DFT results

A Si substitutional (Si_Al) in aluminium (Al) (I4/mmm) (substituted fraction x = 1/36) was studied in PBEsol, where its electronic density of states near the Fermi level (within about 0.4 eV) equals 0.389 states/eV per atom. Within PBE, the (111) surface of Cu (Fm-3m) (6.2 Å film) is found to have a work function φ of 4.73 eV. As measured, the (111) surface of Cu (Fm-3m) has a work function of 4.95 eV (fcc, (111) face).